{"formula": "Pd5InAs (palladium indium arsenide)", "sg": "P4/mmm", "xc": "r²SCAN+D3(BJ)-ATM", "V/N [Å3/atom]": 16}
{"formula": "Ta2CrCo intermetallic", "sg": "Fm-3m", "xc": "DFT (LDA)", "V/N [Å3/atom]": 14}
{"formula": "Zr2NbC (zirconium niobium carbide)", "sg": "P-6m2", "xc": "BEEF-vdW", "V/N [Å3/atom]": 18}
{"formula": "Cu3PSSe3", "sg": "Cm", "xc": "hybrid DFT (HSE06)", "V/N [Å3/atom]": 20}
{"formula": "Si2Te", "sg": "Cmcm", "case": "at 2 GPa", "xc": "rVV10", "V/N [Å3/atom]": 25}
{"formula": "ordered Cd0.75Zn0.25S", "sg": "Amm2", "xc": "DFT (PBEsol)", "V/N [Å3/atom]": 23}
{"formula": "Sc3Pd2Cu", "sg": "P4/mmm", "xc": "PET-OMat-S (machine-learned potential)", "V/N [Å3/atom]": 18}
{"formula": "ZnSiAsP", "sg": "I212121", "xc": "DFT (PBEsol)", "V/N [Å3/atom]": 20}
{"formula": "CuPdNi2Ge2 (copper palladium nickel germanide)", "sg": "P4mm", "xc": "r²SCAN+rVV10", "V/N [Å3/atom]": 13}
{"formula": "WC-type ruthenium monoboride", "case": "+2.4% biaxial strain in the (11-20) plane", "xc": "LAK", "V/N [Å3/atom]": 11}
{"formula": "ordered In0.4Ga0.6P0.6As0.4", "sg": "R3m", "xc": "MACE-MPA-0 (machine-learned potential)", "V/N [Å3/atom]": 24}
{"formula": "Zr2Te3SeCl4", "sg": "Cm", "xc": "rVV10", "V/N [Å3/atom]": 28}
{"formula": "PdAl2", "sg": "Fm-3m", "case": "+3.6% biaxial strain in the (001) plane", "xc": "DFT (PBEsol)", "V/N [Å3/atom]": 18}
{"formula": "La3RuZn2 intermetallic", "sg": "P4/mmm", "case": "-1.6% biaxial strain in the (001) plane", "xc": "DFT (r2SCAN)", "V/N [Å3/atom]": 25}
{"formula": "LiNbO3-type ZnSnO3", "sg": "R3c", "case": "+3% biaxial strain in the (11-20) plane", "xc": "BLYP", "V/N [Å3/atom]": 13}
{"formula": "BaMgSe2 (barium magnesium selenide)", "sg": "Cmcm", "xc": "SOGGA", "V/N [Å3/atom]": 29}
{"formula": "ZnGa2STe2Se", "sg": "P1", "xc": "DFT (PBEsol)", "V/N [Å3/atom]": 26}
{"formula": "SrCu2Ge (strontium copper germanide)", "sg": "R-3m", "xc": "N12", "V/N [Å3/atom]": 20}
{"formula": "ordered Mg0.5Cd0.5Se", "sg": "P1", "xc": "WC", "V/N [Å3/atom]": 27}
{"formula": "ordered Mg0.2Cd0.8Se", "sg": "R3m", "xc": "r²SCAN+D4", "V/N [Å3/atom]": 28}
{"formula": "La2Au3Si (lanthanum gold silicide)", "sg": "Pmm2", "xc": "DFT (r2SCAN)", "V/N [Å3/atom]": 24}
{"formula": "HfZr2S5Se", "sg": "P3m1", "xc": "r²SCAN+D3(BJ)", "V/N [Å3/atom]": 23}
{"formula": "ordered PbSe0.5S0.25Te0.25", "sg": "Cm", "case": "+2% uniaxial strain along [001]", "xc": "DFT (r2SCAN)", "V/N [Å3/atom]": 30}
{"formula": "CsZnSb", "sg": "R3m", "xc": "DFT (r2SCAN)", "V/N [Å3/atom]": 38}
{"formula": "fluorite cadmium fluoride", "sg": "Fm-3m", "experiment": "volume = 13.03 Å³/atom (diffraction)", "xc": "PET-OMat-S+D3(BJ) (machine-learned potential)", "V/N [Å3/atom]": 14}
{"formula": "PtPdCo2Ni2 intermetallic", "sg": "Imm2", "xc": "DFT (PBEsol)", "V/N [Å3/atom]": 12}
{"formula": "RbLi2YCl6 (rubidium lithium yttrium chloride)", "sg": "R-3", "xc": "DFT (PBEsol)", "V/N [Å3/atom]": 28}
{"formula": "ordered CaSe0.5Te0.5", "sg": "P4/mmm", "xc": "rSCAN", "V/N [Å3/atom]": 29}
{"formula": "CaLa2Ga intermetallic", "sg": "P4mm", "xc": "PET-MAD-S 1.6 (machine-learned potential)", "V/N [Å3/atom]": 32}
{"formula": "ordered In0.5Al0.5Sb", "sg": "Pmm2", "xc": "DFT (r2SCAN)", "V/N [Å3/atom]": 32}
{"formula": "Y3InAg2 intermetallic", "sg": "P-3m1", "xc": "DFT (LDA)", "V/N [Å3/atom]": 23}
{"formula": "cubic sodium antimonide", "sg": "Fm-3m", "case": "+1% uniaxial strain along [001]", "experiment": "unstrained Na3Sb (P63/mmc): volume = 29.48 Å³/atom (diffraction)", "xc": "vdW-DF3-opt1", "V/N [Å3/atom]": 26}